| Crystal | Symmetry | Case | lab value | Functional | Remark | Result |
|---|---|---|---|---|---|---|
| γ-SiGe₂N₄ | - | - | - | DFT-PBEsol | - | formation energy -0.38 eV atom⁻¹ |
| cinnabar-type mercury selenide | P3₁21 | (10-10) surface, 13.5 Å slab | HgSe (F-43m): ionisation energy = 5.8 eV (photoelectric threshold) | DFT-PBEsol | - | ionisation energy 5.63 eV |
| ZnCdO₂ | R3m | neutral oxygen vacancy (next to 1 Cd and 3 Zn), 28-atom supercell, referenced to the pure elements | - | DFT-PBEsol | - | formation energy E_f 3.45 eV |
| GeSi₃ | P3m1 | (11-20) surface, d_slab = 15.6 Å, hydrogen termination | - | DFT-PBEsol | doubtful: it includes the strain energy of another functional's geometry | surface energy referenced to the bulk and molecular H₂ 0.215 J/m2 |
| MoGeSi | I4mm | (110) surface, 11.5 Å slab | - | DFT-PBE | doubtful: it includes the strain energy of another functional's geometry | surface energy γ 1.91 J/m2 |
| ZnMg₃O₄ | P-42m | neutral magnesium vacancy (site 2 of 2), -1% biaxial strain in the (001) plane, 32-atom supercell | - | DFT-PBE | - | mean outward relaxation of the nearest neighbours around the defect 0.253 angstrom; displacement d_max of the most displaced host atom 0.256 angstrom |
| L10 GaMn | - | (110) surface, 11.5 Å slab | - | DFT-r2SCAN | - | net magnetization 1.56 Bohr magnetons per atom |
| Au₃Pd | C2/m | - | Au3Pd (alloy, Fm-3m): formation enthalpy = -32 kJ/mol (298 K, direct reaction calorimetry) | PET-MAD-S 1.6 (machine-learned potential) | - | formation energy -0.07 eV atom⁻¹ |
| gallium selenide | P6₃/mmc | - | GaSe (phase not stated): band gap = 2.05 eV (298 K) | revPBE+D3(BJ) | - | calculated electronic band gap 0.00 eV |
| chalcopyrite magnesium silicon nitride | - | (110) surface, 4.9 Å slab | - | DFT (LDA) | - | CBM depth below vacuum 3.18 eV |
| argutite (germania) | - | (100) surface, 4.5 Å slab | - | DFT-HSE06 | - | ionisation energy 9.90 eV |
| MoW₃Si₈ | P2/m | neutral silicon vacancy (site 1 of 4), 24-atom supercell, referenced to the pure elements | - | DFT-PBEsol | - | formation energy E_f 3.06 eV |
| Pb₃CdO₄ | P4mm | sheet, 2 ML | - | r2SCAN+rVV10 | doubtful | CBM depth below vacuum 2.43 eV |
| Ga2NP | P3m1 | (11-20) surface, 3.5 Å film | - | DFT-PBEsol | - | CBM depth below vacuum 3.25 eV |
| TaSe₄ | P4/mcc | - | - | DFT-r2SCAN | doubtful: it includes the strain energy of another functional's geometry | formation energy -0.55 eV atom⁻¹ |
| Rh₃LaB₂ | P6/mmm | neutral lanthanum-on-rhodium antisite, 36 atoms/cell | - | DFT-PBE | - | density of states N(E) averaged over approximately E_F ± 0.4 eV 0.413 states/eV per atom |
| Nb₃TaAsP₃ | Pmm2 | sulfur substituting for phosphorus (next to 6 Nb), S doping level: 16.7% | - | DFT-PBEsol | doubtful: the average over energy may be far from the value at the Fermi level itself, and can even change the other way | density of states N(E) averaged over approximately E_F ± 0.4 eV 0.290 states/eV per atom |
| rock-salt TiN | Fm-3m | (001) surface, 6.3 Å film | - | DFT-r2SCAN | - | density of states N(E) averaged over approximately E_F ± 0.2 eV 0.365 states/eV per atom |
| LiAuTe₄ | P2/c | - | - | DFT-PBEsol | - | calculated electronic band gap 0.00 eV |
| TaSTe | R3m | sheet, 1L nanosheet | - | PBE+D3(BJ) | - | density of states N(E) averaged over approximately E_F ± 0.2 eV 1.014 states/eV per atom |
| Co₃Ge₂ | P-6m2 | - | - | DFT-PBEsol | - | net magnetization 0.37 Bohr magnetons per atom |
| Ag₃Zn | P6₃/mmc | (0001) surface, 11.6 Å slab | - | DFT-PBEsol | - | surface energy γ 1.00 J/m2 |
| barium diselenide | C2/c | - | - | DFT-r2SCAN | doubtful | mean electronic dielectric constant ε_∞ 6.302; long-wavelength refractive index n_∞ averaged over polarisation directions 2.510 |
| InScN₂ | P3m1 | - | - | DFT-HSE06 | - | calculated E_g (direct) 2.536 eV |
| GeSiO4 | C2 | - | - | SevenNet-l3i5 (machine-learned potential) | - | formation energy -2.19 eV atom⁻¹ |
| AlGaIn₃P₂As₃ | Cm | - | - | PET-OMAD-S (machine-learned potential) | - | bulk modulus K 62 GPa |
| NbCuCs₂Se₄ | Fddd | - | volume = 33.39 Å³/atom (293 K, diffraction) | DFT-PBEsol | - | cell volume per atom 32.4 A^3/atom |
| sodium ferrate | Cmcm | magnesium substituting for sodium (6-fold site), Mg doping level: 8.33% | - | DFT-PBE | - | a 5.802 angstrom; lattice parameter b 9.219 angstrom; unit-cell parameter c 7.167 angstrom; average distance from the dopant site to its 6 nearest neighbors 2.140 angstrom; relative change in volume per atom -3.661 % |
| NbY₂LaO₇ | Cmcm | - | - | DFT-PBEsol | doubtful: it includes the strain energy of another functional's geometry | mixing energy relative to La₃NbO₇ and Y₃NbO₇ in the Cmcm structure -30.23 meV atom⁻¹ |
| TiSiC₂ | P3m1 | - | - | DFT-PBE | doubtful | mean electronic dielectric constant ε_∞ 13.92; long-wavelength refractive index n_∞ averaged over polarisation directions 3.731 |
| cristobalite-like germanium diselenide | I-42d | (110) surface, 10.2 Å slab | - | optB86b-vdW | - | ionisation energy 6.16 eV |
| CoMo₂S₄ | C2/m | (100) surface, 16.9 Å slab | - | RPBE | - | density of states N(E) averaged over approximately E_F ± 0.2 eV 0.574 states/eV per atom |